We ran r2SCAN0 on antifluorite PbMg2 and found that its θD is 287 K. Experimentally, it has a Debye temperature of 244 K (300 K).
When alpha-MgH2 (P4_2/mnm, tetragonal) is calculated with optB86b-vdW, the unit cell dimension a is 4.505 Å and the lattice constant c is 3.008 Å. Measurements on MgH2 (P42/mnm) find a = 4.517, c = 3.021 Å (rutile, 298 K).
When orthorhombic VInO4 is calculated with optB86b-vdW, the mean atomic volume is 14 Å3/atom. Experiment gives it a volume of 13.53 Å³/atom (diffraction).
When Ir2S3 (Pbcn, orthorhombic) is calculated with PBE, the formation enthalpy is -0.4 eV atom⁻¹. In the lab, Ir2S3 (Pbcn) shows a formation enthalpy of -244.5 kJ/mol (298 K).
When paraelectric CsH2PO4 is calculated with PBE0, Reuss's bound, as under hydrostatic pressure, the bulk elastic modulus is 20 GPa.
We ran PBE0 on pyrochlore Ta2Sn2O7 and found that its unit cell dimension a is 10.625 Å. In experiments on it, a = 10.47 Å (diffraction).
We ran r2SCAN on CuFeS2 (I-42d) and found that its longitudinal elastic wave velocity is 5.31 km/s, its transverse acoustic velocity is 2.52 km/s and its θD is 321 K. Experiment gives it a longitudinal speed of sound of 4.72 km/s (tetragonal chalcopyrite, ceramic, 300 K, ultrasonic 5 MHz transducer), a transverse speed of sound of 2.536 km/s (tetragonal chalcopyrite, ceramic, 300 K, ultrasonic 5 MHz transducer) and a Debye temperature of 319 K (tetragonal chalcopyrite, ceramic, 300 K, from elastic constants, derived from ultrasonic sound velocities).
When GdB6 (Pm-3m, cubic) is calculated with optB86b-vdW (remark: in its own antiferromagnetic order), the net spin moment is 0.0 Bohr magnetons per atom.
When MgEu9B20O41S2 (P6_3/m, hexagonal) is calculated with RPBE (remark: it relaxed far from the starting structure), the net spin moment is 0.8 Bohr magnetons per atom.
When CeAl2 (Fd-3m) is calculated with LAK, the mean atomic volume is 22 Å3/atom. Experimentally, it has a volume of 21.74 Å³/atom (diffraction).
We ran PET-OMAD, harmonic, on a structure that the potential relaxed and DFT didn't on CsCl-type CsI (Pm-3m, cubic) and found that its long-wavelength transverse optical (TO) phonon frequency is 53.8 cm⁻¹. When it is measured, the zone-centre TO phonon is 62 cm⁻¹ (infrared reflectivity oscillator fit).
When MoOCl2 (C2/m, monoclinic) is calculated with r2SCANh (remark: in its own antiferromagnetic order), the net spin moment is 0.0 Bohr magnetons per atom.
We ran PBE0 on chalcopyrite GaCuTe2 (geometry optimized at the r²SCAN+rVV10 level) and found that its computed direct band gap is 1.99 eV. Experiment gives it a band gap of 1.18 eV (chalcopyrite).
We ran LDA on calcite (CaCO3) and found that its formation enthalpy is -2.6 eV atom⁻¹. Experimentally, it has a formation enthalpy of -1206.9 kJ/mol (limestone (calcite), 298.15 K).
We ran B3LYP on Ba5Ta4O15 (P-3m1) (on the r2SCAN structure) and found that its computed direct band gap is 4.92 eV.
When AlB2-type MgB2 (P6/mmm) is calculated with AM05 (remark: without LO-TO splitting), the ω_max(Γ) is 694 cm⁻¹.